With DFT (r2SCAN), we obtain for Mg2Zn3Te5 (I4/mmm) a DOS near EF (about ±0.2 eV) of 0.306 states/eV per atom.
Calculations on In4CuNi (P4/mmm) with DFT (PBEsol) (remark: without LO-TO splitting) yield a maximum zone-center phonon frequency (no LO-TO splitting) of 196 cm⁻¹.
Calculations on Au2BaGeSe4 (I222) with DFT (r2SCAN) yield a mass density of 6.711 g/cc, an average nearest-neighbor distance of 2.530 Å, a unit-cell parameter a of 6.699 Å, a length of lattice vector b of 8.097 Å, a lattice parameter c of 8.391 Å and a mean bond length between the Ge site and its 4 nearest neighbours of 2.388 Å.
Calculations on Ga3PN2 (Cmc21) (lattice fixed to that of Ga3AsN2) with DSH yield a computed smallest valence-to-conduction band gap at the same k-point of 2.790 eV.
With hybrid DFT (HSE06), we obtain for Al3GaBAs5 (R3m) (biaxial ε∥ = +1.5%, (0001) plane) (remark: without LO-TO splitting) a maximum zone-center phonon frequency (no LO-TO splitting) of 647 cm⁻¹.
Experiment gives ZrSi (Cmcm) a volume of 17.49 Å³/atom (diffraction). Calculations on CrB-type zirconium monosilicide with r²SCAN+SOC yield a cell volume per atom of 17.6 Å^3/atom.
With DFT (PBEsol), we obtain for MgAg2SiSe4 (I-42m) (+1.5% uniaxial strain along [001]) a strain energy of 0.507 meV per atom and an applied uniaxial stress (σ > 0 for tension) of 0.449 GPa.
Calculations on Zn2SrO3 (Cmmm) with HSE12s yield a me* of 0.37 mₑ.